DFT results

We ran r2SCAN meta-GGA on PtIrO4 in No. 65 and found that its V/N is 11 Å³/atom.
When Ba2Rh2In in C2/c is calculated with r²SCAN+rVV10, the V/N is 26 Å³/atom.
We ran r2SCAN meta-GGA on Ca2ZrO4 in Pbca and found that its V/N is 14 Å³/atom.
We ran r²SCAN+rVV10 on erlichmanite (osmium(IV) sulfide) and found that its V/N is 15 Å³/atom. Experiment gives it a volume of 14.79 Å³/atom (diffraction).